{"compound": "fergusonite YNbO4", "method": "DFT-HSE06", "calculated band gap [eV]": 5.27, "experiment": "band gap 4.1 eV (powder, absorption edge and luminescence excitation)"}
{"compound": "dehydroxylated pyrophyllite (Al2Si4O11)", "method": "HSE06+D3(BJ)", "V/N [Å^3/atom]": 12.7, "experiment": "volume 13.02 Å³/atom (diffraction)"}